Benchmark for Dy4Si2O7S3 (I41/amd)

Volume. Calculations give 14.42 Å³/atom with r²SCAN. Experiment gives 14.56 Å³/atom (diffraction).

Density. Calculations give 6.58 g/cm³ with r²SCAN. Measurements give 6.519 g/cm³ (tetragonal, calculated from X-ray cell).